Computed values

* Sr2AlSbO6 [Fm-3m]: DFT (PBE) average volume per atom 12.1 Å³/atom
* OPb [P4/nmm, No. 129]: rev-vdW-DF2 average volume per atom 18.8 Å³/atom; vs measured: volume = 19.68 Å³/atom (77 K, diffraction)
* CaCo2Zn9 [P6/mmm, No. 191], -1.2% isotropic strain within the (0001) plane: DFT (PBEsol) average volume per atom 14.5 Å³/atom
* BiCu6Ga [P-6m2, No. 187]: PET-OMat-S (machine-learned potential) average volume per atom 14.5 Å³/atom
* MgO2Zn [P4/mmm, No. 123]: PET-OMat-S (machine-learned potential) average volume per atom 9.9 Å³/atom
* Mg3ScGaO6 [R3m]: DFT (PBEsol) average volume per atom 11.5 Å³/atom
* C15 TaV2: DFT (r2SCAN) average volume per atom 14.9 Å³/atom; vs measured: volume = 15.29 Å³/atom (diffraction)
* Al4O8Sn [C2/m, No. 12], -1.5% isotropic strain within the (001) plane: SevenNet-0 (machine-learned potential) average volume per atom 10.7 Å³/atom
* antiperovskite CNi3Zn: DFT (LDA) average volume per atom 10.0 Å³/atom
* ilmenite-type O3SnZn: PET-OMat-S (machine-learned potential) average volume per atom 11.9 Å³/atom
* NaO [Immm, No. 71]: DFT (PBE) average volume per atom 13.8 Å³/atom; vs measured: NaO (P-62m): volume = 12.40 Å³/atom (diffraction)
* C2CaCdO6 [R-3, No. 148]: DFT (PBEsol) average volume per atom 11.8 Å³/atom
* Li8O6V [R-3, No. 148]: DFT (PBEsol) average volume per atom 8.0 Å³/atom
* Ge3Ni4Pd4Si5 [Pm, No. 6]: MACE-MPA-0 (machine-learned potential) average volume per atom 14.0 Å³/atom
* Fe6PtNi [P4/mmm], +1.5% uniaxial strain along [110]: PET-OMat-S (machine-learned potential) (remark: doubtful: it relaxed to a cell whose proportions differ from the given one's by over 8%) average volume per atom 12.3 Å³/atom
* Cu2O [Pn-3m, No. 224]: WC average volume per atom 12.7 Å³/atom; vs measured: volume = 12.97 Å³/atom (diffraction)